Calculated properties

Task: estimate the EAM (force field) result for Fe2Co3Pt3 (P-4m2, No. 115).
Answer: shear modulus (Hill average) 54.32 GPa, Young's modulus (Hill average) 149.6 GPa, elastic constant C11 242.4 GPa, elastic constant C12 185.0 GPa, elastic constant C13 184.9 GPa and elastic constant C33 229.4 GPa

Task: estimate the PET-OMat-S (machine-learned potential) result for MgAl3B8 (Fmmm).
Answer: shear modulus (Hill average) 118.9 GPa, Young's modulus (Hill average) 293.0 GPa, highest zone-centre vibration of the computed cell 928.6 cm⁻¹ and energy relative to the Pmmm order 2.642 meV/atom

Task: estimate the MACE-MPA-0 (machine-learned potential) result for Ba2SnAs2 (Cmc21, No. 36).
Answer: shear modulus (Hill average) 15.83 GPa, Young's modulus (Hill average) 40.89 GPa, Poisson's ratio (Hill average) 0.291, longitudinal speed of sound in a polycrystal 3.177 km/s, transverse speed of sound in a polycrystal 1.723 km/s and elastic Debye temperature 177.0 K

Task: estimate the DFT-r2SCAN result for CdHgSe2 (R3m, No. 160).
Answer: shear modulus (Hill average) 14.21 GPa, Young's modulus (Hill average) 38.99 GPa, energy relative to the Pmn21 structure -1.13 meV/atom, Poisson's ratio (Hill average) 0.372, longitudinal speed of sound in a polycrystal 3.233 km/s and transverse speed of sound in a polycrystal 1.460 km/s

Task: estimate the MACE-MPA-0 (machine-learned potential) result for AuSn2 (Fm-3m) (on the lattice of AuIn2).
Answer: shear modulus (Hill average) 14.46 GPa, Young's modulus (Hill average) 41.22 GPa, elastic constant C11 121.9 GPa, elastic constant C12 76.82 GPa and elastic constant C44 10.66 GPa
As measured, unstrained AuSn2 (Pbca) has a Young's modulus of 103 GPa (nanoindentation).

Q: What does SevenNet-l3i5 (machine-learned potential) give for MnFe2Sn (P4/mmm, No. 123) (remark: doubtful: it relaxed to a cell whose proportions differ from the given one's by over 8%)?
A: The shear modulus (Hill average) is 38.95 GPa, the Young's modulus (Hill average) is 106.9 GPa, the highest zone-centre vibration of the computed cell is 278.4 cm⁻¹, the Poisson's ratio (Hill average) is 0.373, the longitudinal speed of sound in a polycrystal is 4.658 km/s and the transverse speed of sound in a polycrystal is 2.098 km/s.

Task: estimate the GFN1-xTB (tight binding) result for PdCo2NiSi8 (C2/m).
Answer: shear modulus (Hill average) 25.74 GPa, Young's modulus (Hill average) 72.36 GPa, Poisson's ratio (Hill average) 0.406, longitudinal speed of sound in a polycrystal 5.825 km/s, transverse speed of sound in a polycrystal 2.320 km/s and elastic Debye temperature 319.5 K

Task: estimate the PET-MAD-S 1.6+D3(BJ) (machine-learned potential) result for zincblende AlSb (on the lattice of GaSb).
Answer: shear modulus (Hill average) 26.05 GPa, Young's modulus (Hill average) 67.82 GPa, elastic constant C11 79.22 GPa, elastic constant C12 45.98 GPa, elastic constant C44 35.20 GPa and Poisson's ratio (Hill average) 0.302
In experiments on unstrained AlSb (F-43m), the shear modulus is 33 GPa (polycrystal, 298 K), the C12 is 44.27 GPa (single crystal, 300 K) and the C44 is 40.76 GPa. In experiments on unstrained AlSb (sphalerite, F-43m), the C11 is 89.39 GPa (300 K, ultrasonic wave propagation). In experiments on unstrained AlSb (zincblende, F-43m), the Young's modulus is 79.4 GPa (isotropic polycrystal average) and the Poisson's ratio is 0.33.

Q: What does PET-OMat-S (machine-learned potential) give for RuFeSi4 (R-3m, No. 166)?
A: The shear modulus (Hill average) is 38.40 GPa, the Young's modulus (Hill average) is 107.2 GPa, the elastic constant C11 is 204.3 GPa, the elastic constant C12 is 139.7 GPa, the elastic constant C13 is 157.9 GPa and the elastic constant C33 is 243.2 GPa.

Q: What does SevenNet-l3i5 (machine-learned potential) give for GeSi11 (P3m1, No. 156) (on the lattice of SnSi11)?
A: The shear modulus (Hill average) is 46.71 GPa, the Young's modulus (Hill average) is 115.7 GPa, the elastic constant C11 is 141.4 GPa, the elastic constant C12 is 44.35 GPa, the elastic constant C13 is 36.86 GPa and the elastic constant C33 is 145.2 GPa.

Q: What does GFN1-xTB (tight binding) give for In2Ga3P4As (Imm2, No. 44)?
A: The shear modulus (Hill average) is 32.67 GPa and the Young's modulus (Hill average) is 84.84 GPa.

Task: estimate the PET-OMat-S (machine-learned potential) result for HfTa2C2Si (P3m1).
Answer: shear modulus (Hill average) 59.93 GPa, Young's modulus (Hill average) 163.9 GPa, elastic constant C11 322.9 GPa, elastic constant C12 126.0 GPa, elastic constant C13 154.9 GPa and elastic constant C33 336.4 GPa

Q: What does PET-OMat-S (machine-learned potential) give for AgNiCu2Al4 (Pmmm)?
A: The shear modulus (Hill average) is 33.36 GPa and the Young's modulus (Hill average) is 91.48 GPa.

Task: estimate the DFT-PBEsol result for MoSi2-type FeAl2.
Answer: shear modulus (Hill average) 116.0 GPa, Young's modulus (Hill average) 279.1 GPa, elastic constant C11 279.5 GPa, elastic constant C12 96.19 GPa, elastic constant C13 111.1 GPa and elastic constant C33 217.9 GPa

Q: What does SevenNet-l3i5 (machine-learned potential) give for KLaZr2O6 (Pmm2, No. 25)?
A: The shear modulus (Hill average) is 58.89 GPa, the Young's modulus (Hill average) is 153.8 GPa, the Poisson's ratio (Hill average) is 0.306, the longitudinal speed of sound in a polycrystal is 6.404 km/s, the transverse speed of sound in a polycrystal is 3.388 km/s and the elastic Debye temperature is 459.5 K.

Task: estimate the DFT-PBE result for CdSnN2 (P-4m2, No. 115) (remark: doubtful).
Answer: shear modulus (Hill average) 46.68 GPa, Young's modulus (Hill average) 123.6 GPa, elastic constant C11 203.4 GPa, elastic constant C12 48.61 GPa, elastic constant C13 95.39 GPa and elastic constant C33 166.0 GPa

Q: What does MACE-MPA-0 (machine-learned potential) give for AlNb3 (R-3m, No. 166)?
A: The shear modulus (Hill average) is 55.54 GPa, the Young's modulus (Hill average) is 150.8 GPa, the elastic constant C11 is 271.8 GPa, the elastic constant C12 is 136.0 GPa, the elastic constant C13 is 132.8 GPa and the elastic constant C33 is 240.6 GPa.

Q: What does DFT-PBE give for half-Heusler ScPdSb?
A: The shear modulus (Hill average) is 45.67 GPa, the Young's modulus (Hill average) is 118.9 GPa, the elastic constant C11 is 145.6 GPa, the elastic constant C12 is 76.74 GPa and the elastic constant C44 is 55.20 GPa.

Task: estimate the SevenNet-l3i5 (machine-learned potential) result for NbAs2O6 (Pbca, No. 61).
Answer: shear modulus (Hill average) 37.40 GPa, Young's modulus (Hill average) 95.13 GPa, Poisson's ratio (Hill average) 0.272, longitudinal speed of sound in a polycrystal 5.245 km/s, transverse speed of sound in a polycrystal 2.937 km/s and elastic Debye temperature 399.9 K

Q: What does PET-OMat-S (machine-learned potential) give for Co2CdZnO4 (Cm, No. 8) (remark: not the ground state)?
A: The shear modulus (Hill average) is 28.51 GPa, the Young's modulus (Hill average) is 79.05 GPa, the Poisson's ratio (Hill average) is 0.387, the longitudinal speed of sound in a polycrystal is 5.264 km/s, the transverse speed of sound in a polycrystal is 2.263 km/s and the elastic Debye temperature is 320.4 K.

Q: What does DFT-PBEsol give for In4PAs3 (Amm2, No. 38)?
A: The shear modulus (Hill average) is 27.10 GPa, the Young's modulus (Hill average) is 70.36 GPa, the Poisson's ratio (Hill average) is 0.298, the Vickers hardness (empirical estimate) is 4.093 GPa, the longitudinal speed of sound in a polycrystal is 4.177 km/s and the transverse speed of sound in a polycrystal is 2.240 km/s.

Task: estimate the PET-OMat-S (machine-learned potential) result for Fe9Co5Ni2 (P4/mmm, No. 123).
Answer: shear modulus (Hill average) 61.16 GPa, Young's modulus (Hill average) 163.7 GPa, elastic constant C11 202.1 GPa, elastic constant C12 146.1 GPa, elastic constant C13 157.0 GPa and elastic constant C33 197.8 GPa

Task: estimate the PET-OMat-S (machine-learned potential) result for B2 FeCo.
Answer: shear modulus (Hill average) 78.63 GPa, Young's modulus (Hill average) 205.7 GPa, elastic constant C11 232.4 GPa, elastic constant C12 151.6 GPa, elastic constant C44 122.5 GPa and Poisson's ratio (Hill average) 0.308

Q: What does DFT (LDA) give for InGaAlN3 (P3m1, No. 156)?
A: The shear modulus (Hill average) is 86.33 GPa, the Young's modulus (Hill average) is 222.6 GPa, the elastic constant C11 is 307.6 GPa, the elastic constant C12 is 108.6 GPa and the elastic constant C13 is 93.65 GPa.

Task: estimate the GFN1-xTB (tight binding) result for wurtzite InAs.
Answer: shear modulus (Hill average) 14.94 GPa, Young's modulus (Hill average) 40.97 GPa, energy relative to the zinc blende structure -3.10 meV/atom, Poisson's ratio (Hill average) 0.371, Vickers hardness (empirical estimate) 2.256 GPa and longitudinal speed of sound in a polycrystal 3.609 km/s
Experimentally, InAs (F-43m) has a shear modulus of 28 GPa, a Young's modulus of 76 GPa (polycrystal), a Poisson's ratio of 0.28 (polycrystal), a Knoop hardness of 4.22 GPa and a longitudinal speed of sound of 4.28 km/s.

Task: estimate the MACE-MPA-0 (machine-learned potential) result for BaPbSn2O6 (P4/mmm, No. 123).
Answer: shear modulus (Hill average) 79.00 GPa, Young's modulus (Hill average) 198.8 GPa, elastic constant C11 241.8 GPa, elastic constant C12 85.84 GPa, elastic constant C13 82.46 GPa and elastic constant C33 248.3 GPa

Q: What does PET-MAD-S 1.6 (machine-learned potential) give for spinel CdIn2O4 (Fd-3m, No. 227)?
A: The shear modulus (Hill average) is 43.44 GPa, the Young's modulus (Hill average) is 118.5 GPa, the elastic constant C11 is 179.5 GPa, the elastic constant C12 is 127.2 GPa, the elastic constant C44 is 61.04 GPa and the Poisson's ratio (Hill average) is 0.363.

Q: What does SevenNet-0 (machine-learned potential) give for MgTiO3 (C2/c, No. 15)?
A: The shear modulus (Hill average) is 49.06 GPa, the Young's modulus (Hill average) is 127.3 GPa, the Poisson's ratio (Hill average) is 0.297, the longitudinal speed of sound in a polycrystal is 7.125 km/s, the transverse speed of sound in a polycrystal is 3.825 km/s and the elastic Debye temperature is 557.0 K.
In the lab, MgTiO3 (R-3) shows a Debye temperature of 687 K (from elastic constants, from the density and sound velocities measured by Liebermann). In the lab, MgTiO3 (ilmenite structure, R-3) shows a longitudinal speed of sound of 8.38 km/s (polycrystal) and a transverse speed of sound of 4.49 km/s (polycrystal).

Q: What does MACE-MPA-0 (machine-learned potential) give for AuNiIn8 (C222)?
A: The shear modulus (Hill average) is 9.08 GPa, the Young's modulus (Hill average) is 25.41 GPa, the Poisson's ratio (Hill average) is 0.400, the longitudinal speed of sound in a polycrystal is 2.604 km/s, the transverse speed of sound in a polycrystal is 1.065 km/s and the elastic Debye temperature is 123.8 K.

Q: What does PET-OMat-S (machine-learned potential) give for LaCoPtSi2 (I-4m2, No. 119)?
A: The shear modulus (Hill average) is 66.62 GPa, the Young's modulus (Hill average) is 168.1 GPa, the elastic constant C11 is 189.0 GPa, the elastic constant C12 is 56.99 GPa, the elastic constant C13 is 94.28 GPa and the elastic constant C33 is 194.3 GPa.

Task: estimate the r²SCAN+SOC result for InGaAsBi (R3m, No. 160).
Answer: shear modulus (Hill average) 23.85 GPa, Young's modulus (Hill average) 61.17 GPa, elastic constant C11 83.42 GPa, elastic constant C12 30.91 GPa, elastic constant C13 26.60 GPa and elastic constant C33 86.93 GPa

Task: estimate the PET-MAD-S 1.6 (machine-learned potential) result for NbMoN2 (Cm, No. 8).
Answer: shear modulus (Hill average) 183.2 GPa and Young's modulus (Hill average) 453.4 GPa